Calculated properties

We ran DFT-PBE on rhombohedral EuMnO$_{2}$ [R-3m] (+2% biaxial strain parallel to (0001)) (remark: not the ground state) and found that its avg. Fermi velocity v$_{F}$ is 1.202 10⁵ m/s, its highest spin moment of any atom is 6.457 Bohr magnetons, its strain energy E$_{s}$ is 6.530 meV per atom and its mean biaxial stress (tension positive) is 3.800 GPa.
When a 2D form of Nb$_{2}$CS$_{2}$ (uniaxial Δa/a$_{0}$ = +3%, with a the shortest lattice vector) is calculated with DFT-PBEsol, the work function φ is 5.6 eV.
When orthorhombic Pb$_{3}$SnTi$_{2}$O$_{9}$ [Pmm2] is calculated with DFT (LDA), the average electron effective mass is 0.65 m_0.
Experimentally, CdI2 (R3m) has a volume of 35.47 Å³/atom (diffraction). When rhombohedral CdI$_{2}$ [R3m] is calculated with PBE+D3(BJ), the mean atomic volume is 35 A^3/atom.
We ran DFT-PBEsol on orthorhombic Cd$_{3}$PBi [Cmme] and found that its mean atomic volume is 26 A^3/atom.
When monoclinic HfPt$_{2}$S$_{6}$ [C2/m] is calculated with PBE+D3(BJ) (remark: without LO-TO splitting), the highest optical phonon frequency at Γ is 343 cm-1.
We ran DFT-PBE on MnFe2Co [Pmmm] (remark: doubtful) and found that its mean atomic volume is 11 A^3/atom.
We ran DFT-PBEsol on GaAl2P3 [Imm2] and found that its static dielectric constant κ is 11.
When cubic TaO [Pm-3m] is calculated with DFT-r2SCAN, the electronic density of states near the Fermi level (within about 0.2 eV) is 0.262 states/eV per atom, the shear modulus (VRH average) is 178.9 GPa, the E$_{Hill}$ is 443.3 GPa, the elastic stiffness c11 is 605.8 GPa, the elastic stiffness c12 is 121.4 GPa and the elastic stiffness c44 is 145.8 GPa.
When orthorhombic GeSbSe [Pnna] is calculated with PBE+D3(BJ), the longest Se–neighbour distance in the first coordination sphere is 2.408 Å.
We ran GFN1-xTB (tight binding) on orthorhombic Al$_{4}$P$_{3}$N [Amm2] and found that its mean atomic volume is 19 A^3/atom.
We ran PET-OMat-S (machine-learned potential) on monoclinic FeCd$_{13}$ [C2/m] (+1.5% strain applied along the [010] axis) and found that its mean atomic volume is 22 A^3/atom.
When a 2D form of SnGeHf$_{2}$O$_{6}$ (+1.5% equibiaxial in-plane strain) is calculated with SCAN (remark: doubtful), the E$_{vac}$ − E$_{VBM}$ is 6.2 eV.
When InGaAsSb [R3m] is calculated with DFT-PBEsol, the E$_{form}$ is -0.2 eV/atom.
We ran DFT-PBE on rhombohedral Ga$_{5}$PAs$_{4}$ [R3m] (+1% biaxial strain parallel to (0001)) and found that its mean atomic volume is 24 A^3/atom.
We ran SevenNet-0 (machine-learned potential) on monoclinic AuBiTe$_{2}$O$_{8}$ [P2] (at 12 GPa) and found that its mean atomic volume is 13 A^3/atom.